Computed values

compound  space group  case  functional  volume [A^3/atom]  measured
Nb2O5  Pbam  -  LDA  16.2  Nb2O5 (C2/c): volume = 11.91 Å³/atom (diffraction)
AsClCuGa  Cc  +0.75% axial strain in the [010] direction  PBE  24.3  -
wurtzite OZn  -  -  PBE+D3(BJ)  12.2  volume = 11.90 Å³/atom (293 K, diffraction)
AuNiPtZn  F-43m  -  PET-OMat-S (machine-learned potential)  14.4  -
ordered WS1.25Se0.75  Cm  (100) biaxial strain, ε = +2%  PBE+D3(BJ)  18.9  -
ReMoO6  P4/nmm  -  SevenNet-l3i5 (machine-learned potential)  14.2  -
N2NbZr  P-6m2  (0001) biaxial strain, ε = -1%  MACE-MPA-0 (machine-learned potential)  11.3  -
AuCu3In4  P3m1  -  PBEsol  18.5  -
Ag5Zn8  I-43m  +3% axial strain in the [111] direction  CHGNet 0.3.0 (machine-learned potential)  16.3  unstrained Ag5Zn8 (I-43m): volume = 15.62 Å³/atom (diffraction)
Ga4PAsSb2  Pm  -1.2% uniaxial strain along [100]  SevenNet-l3i5 (machine-learned potential)  25.5  -
Ag2AuBi2  Cmce  0.5 GPa  PBEsol  22.4  -
Ba2CaNb3O9  Cmmm  -  PBEsol  13.2  -
BaBi2Mg2  P-3m1  -  PBEsol  33.5  volume = 33.63 Å³/atom (diffraction)
ordered Mg0.5Zn0.5O  P-4m2  (001) biaxial strain, ε = -2%  r2SCAN  11.7  -
w-AlN  -  -  LDA  10.3  volume = 10.43 Å³/atom (diffraction)
B4N3P  P-6m2  -  r2SCAN+D3(BJ)  10.7  -
cubic perovskite O3PbSn  Pm-3m  -  vdW-DF-C09  13.9  O3PbSn (Fd-3m): volume = 15.39 Å³/atom (diffraction)
LaInSc2O6  R32  -  MACE-MPA-0 (machine-learned potential)  13.2  -
ordered Cd0.25Zn0.75Se  Cm  12 GPa  PET-MAD-S 1.6 (machine-learned potential)  20.8  -
AlGa3In2N6  P3m1  -  PBE+D3(BJ)  12.8  -
BiInS2  P3m1  6 GPa  PBEsol  23.5  -
beta-O2Pb  -  -  PBEsol  14.2  volume = 13.87 Å³/atom (diffraction)
Sn3MgO4  P4mm  -  rVV10  18.3  -
MgMnTe2  P-4m2  -  MACE-MPA-0+D3(BJ) (machine-learned potential)  32.2  -
δ-H2Ti  -  (110) biaxial strain, ε = -2.25%  r2SCAN  7.1  unstrained H2Ti (Fm-3m): volume = 7.25 Å³/atom (diffraction)
CsCl-type MgRh  Pm-3m  -  r2SCAN  14.7  volume = 14.88 Å³/atom (diffraction)
La4O9Y2  C2/m  (100) biaxial strain, ε = -2.25%  r2SCAN  15.1  -
Ga3AlP3As  Cm  +1.5% biaxial strain in the (001) plane  PBE  21.9  -
NbW  Cmmm  -  PBE  16.9  -
orthorhombic GdO3Sc  -  +0.8% axial strain in the [010] direction  PBEsol  12.4  unstrained GdO3Sc (Pnma): volume = 12.47 Å³/atom (diffraction)
CaCo2O6Sn  R32  6 GPa  LDA  9.3  -
Al2C4Hf3Nb3  P3m1  -  PBEsol  14.1  -